ZnHg4Se2Te3 (space group I-4m2)
functional: PET-MAD-S 1.6 (machine-learned potential)
Hill shear modulus: 14.89 GPa
VRH Young's modulus: 40.07 GPa
stiffness matrix element C11: 66.98 GPa
stiffness matrix element C12: 23.65 GPa
stiffness matrix element C13: 37.92 GPa
stiffness matrix element C33: 55.72 GPa

Pt3Ni2 (space group C2/m), on the lattice of Rh3Ni2
functional: LDA
average DOS within approximately ±0.2 eV of the Fermi level: 1.805 states/eV per atom
maximum site-projected spin moment: 0.000 μB

Li3Zn (space group I4/mmm, no. 139)
functional: rSCAN
average DOS within approximately ±0.2 eV of the Fermi level: 0.370 states/eV per atom
mean magnitude of the group velocity on the Fermi surface: 8.850 10⁵ m/s

ScSbSe3 (space group P2_1/m, no. 11)
functional: PBEsol
average electron effective mass: 0.60 mₑ

Cd2GeS4 (space group I-4)
functional: r²SCAN
computed band gap: 2.18 eV

ZrAuCuZn (space group F-43m, no. 216)
functional: PET-OMat-S (machine-learned potential)
Hill shear modulus: 22.38 GPa
VRH Young's modulus: 63.38 GPa
stiffness matrix element C11: 138.2 GPa
stiffness matrix element C12: 119.6 GPa
stiffness matrix element C44: 39.67 GPa
Poisson's ratio (Hill): 0.416

Cd3SSeTe (space group Cm, no. 8)
functional: r²SCAN
remark: doubtful
harmonic average of the effective mass of holes over crystal directions: 0.255 mₑ

Ag2TlBiI4Br2 (space group P1, no. 1)
functional: PBEsol
average electron effective mass: 0.42 mₑ

H6O2ICl (space group R3m, no. 160), -1% biaxial strain parallel to (0001)
functional: PET-MAD-S 1.6+D3(BJ) (machine-learned potential)
atomic volume: 13.5 Å3/atom

GdGa3O6 (space group R3, no. 146)
functional: HSE06
atomic volume: 10.7 Å3/atom

NbRhSn (space group F-43m, no. 216), +0.75% [111] uniaxial strain
functional: GW (G0W0@HSE06)
computed min. direct gap: 1.517 eV

ordered Sn0.5Si0.125Ge0.375 (space group R3m, no. 160)
functional: PBEsol
remark: without LO-TO splitting
highest phonon wavenumber at q = 0 (without LO–TO splitting): 318 cm^-1

Sc3PtNi2 (space group P4/mmm, no. 123)
functional: PBEsol
atomic volume: 15.9 Å3/atom

rhombohedral perovskite LaAlO3
functional: r2SCAN+D3(BJ)-ATM
lowest optical phonon frequency at Γ (imaginary shown as negative): 32.34 cm^-1
one-third of the trace of the high-frequency dielectric tensor: 4.403
n∞ (orientational average): 2.098
extraordinary minus ordinary refractive index: -0.011
lab value: electronic permittivity 4.51 (perovskite, single crystal, FTIR reflectivity with factorized TO-LO fit), refractive index 2 (at 1240 nm, spectroscopic ellipsometry)

ferroelectric NaNO2
functional: MACE-MPA-0 (machine-learned potential)
atomic volume: 14.0 Å3/atom
lab value: volume 13.92 Å³/atom (diffraction)

TiTaW2 (space group F-43m, no. 216)
functional: r²SCAN
atomic volume: 16.4 Å3/atom

MnGa2 (space group P4/mmm)
functional: HSE06
remark: doubtful
heat of formation: -0.01 eV/atom

BiAlF6 (space group R-3), on the lattice of BiGaF6
functional: GAM
one-third of the trace of the high-frequency dielectric tensor: 2.377
n∞ (orientational average): 1.542
extraordinary minus ordinary refractive index: 0.019

ordered Si0.5Ge0.25Sn0.25 (space group Pmm2, no. 25)
functional: SOGGA11
heat of formation: 0.09 eV/atom

Nb2TaV3 (space group R-3m, no. 166)
functional: HSE06
atomic volume: 15.8 Å3/atom

ZnSc2In (space group Pmmm)
functional: PBEsol
remark: without LO-TO splitting
highest phonon wavenumber at q = 0 (without LO–TO splitting): 226 cm^-1

Mo3Ge4Si2 (space group C222, no. 21)
functional: PET-MAD-S 1.6 (machine-learned potential)
Hill shear modulus: 128.6 GPa
VRH Young's modulus: 306.2 GPa
Poisson's ratio (Hill): 0.191
longitudinal wave speed cL in a polycrystal: 6.433 km s⁻¹
shear sound speed (polycrystalline): 3.977 km s⁻¹
θD from elastic constants: 536.7 K

HfSnPt2Se8 (space group P2/m, no. 10), +2.4% uniaxial deformation along [100], cell otherwise fixed
functional: rVV10
remark: without LO-TO splitting
highest phonon wavenumber at q = 0 (without LO–TO splitting): 213 cm^-1

Al4P3Sb (space group Amm2), +2% uniaxial strain along [100], other dimensions held
functional: PET-OMat-S (machine-learned potential)
energy relative to the unstrained structure: 3.493 meV per atom
uniaxial stress σ (positive in tension): 2.437 GPa

YSi (space group P2_1/m, no. 11)
functional: PET-OMAD-S (machine-learned potential)
bulk modulus: 88 GPa

Ca3Si5 (space group P-62m, no. 189)
functional: LDA
average DOS within approximately ±0.2 eV of the Fermi level: 0.417 states/eV per atom

Pd6Ag2B (space group Fm-3m, no. 225)
functional: PBEsol
remark: doubtful
average DOS within approximately ±0.2 eV of the Fermi level: 0.444 states/eV per atom

In2Ga2AsBi3 (space group Pmm2, no. 25)
functional: rev-vdW-DF2
remark: doubtful: it includes the strain energy of another functional's geometry
heat of formation: 0.04 eV/atom

MgHg2ZnTe4 (space group P-4m2, no. 115)
functional: PBEsol
bulk modulus: 42 GPa

Hf8Al3Pb (space group P422, no. 89)
functional: LDA
computed band gap: 0.00 eV

KVBr6 (space group F-43m, no. 216)
functional: HSE06
atomic volume: 35.8 Å3/atom

SrAgIBr5 (space group P1, no. 1)
functional: SOGGA
computed band gap: 0.00 eV